Simulation summary

PBE run on TiSiO4 (F-43m, No. 216) (remark: without LO-TO splitting) finished: highest-frequency Γ mode without LO–TO splitting = 1055 1/cm
SevenNet-l3i5 (machine-learned potential) run on BiGaO2Te (I4mm, No. 107) (remark: without LO-TO splitting) finished: highest-frequency Γ mode without LO–TO splitting = 473 1/cm
SevenNet-0 (machine-learned potential) run on Sc2H3P3O9 (P63/m, No. 176), +3.6% biaxial strain in the (0001) plane, other dimensions held (remark: without LO-TO splitting) finished: highest-frequency Γ mode without LO–TO splitting = 2271 1/cm
PBEsol run on ordered InP0.5As0.5 (P-4m2, No. 115), +2.4% shear strain between [110] and [001] (remark: without LO-TO splitting) finished: highest-frequency Γ mode without LO–TO splitting = 300 1/cm
PET-OMat-S (machine-learned potential) run on Cs2LiBiI6 (P4/mmm) (remark: without LO-TO splitting) finished: highest-frequency Γ mode without LO–TO splitting = 142 1/cm
PBEsol+D3 run on B1 SiC, +3% biaxial strain in the (001) plane (remark: without LO-TO splitting) finished: highest-frequency Γ mode without LO–TO splitting = 575 1/cm [expt.: unstrained SiC (3-layer polytype, F-43m): highest zone-centre phonon = 795 cm⁻¹ (Raman)]
LDA run on wurtzite GaP (P63mc) (remark: without LO-TO splitting) finished: highest-frequency Γ mode without LO–TO splitting = 374 1/cm [expt.: GaP (zinc blende, F-43m): highest zone-centre phonon = 367 cm⁻¹ (Raman spectroscopy)]
GFN1-xTB (tight binding) run on ordered Sn0.25Ge0.75 (P63mc, No. 186), +1% biaxial strain in the (0001) plane, other dimensions held (remark: without LO-TO splitting) finished: highest-frequency Γ mode without LO–TO splitting = 233 1/cm